{"compound": "Ti3HfCN3", "space_group": "R3m", "method": "PET-MAD-S 1.6 (machine-learned potential)", "volume per atom [Å³/atom]": 10.3}
{"compound": "cubic HfO₃Sr", "space_group": "Pm-3m", "method": "CHGNet 0.3.0 (machine-learned potential)", "volume per atom [Å³/atom]": 14.2}
{"compound": "N₈PbSi₅", "space_group": "R-3m", "system": "(0001) in-plane biaxial strain of +0.75%", "method": "DFT-PBE", "volume per atom [Å³/atom]": 9.8}
{"compound": "Bi4AsO4Br", "space_group": "C2/m", "system": "-2% uniaxial strain along [100]", "method": "DFT-PBE", "volume per atom [Å³/atom]": 19.8}
{"compound": "LiBF4", "space_group": "Cmcm", "method": "PBEsol+U", "remark": "doubtful: it relaxed to a cell whose proportions differ from the given one's by over 8%", "volume per atom [Å³/atom]": 10.2, "experiment": "LiBF4 (P3121): volume 12.67 Å³/atom (200 K, diffraction)"}
{"compound": "CLi", "space_group": "Immm", "system": "(010) in-plane biaxial strain of +2%", "method": "PBEsol+D3(BJ)", "volume per atom [Å³/atom]": 11.3, "experiment": "unstrained CLi (Immm): volume 11.99 Å³/atom (diffraction)"}
{"compound": "AgO₆ScZr₂", "space_group": "I-42m", "method": "SevenNet-l3i5 (machine-learned potential)", "volume per atom [Å³/atom]": 13.0}
{"compound": "Ge₃N₈Sn₃", "space_group": "C2", "method": "DFT-PBE", "volume per atom [Å³/atom]": 13.4}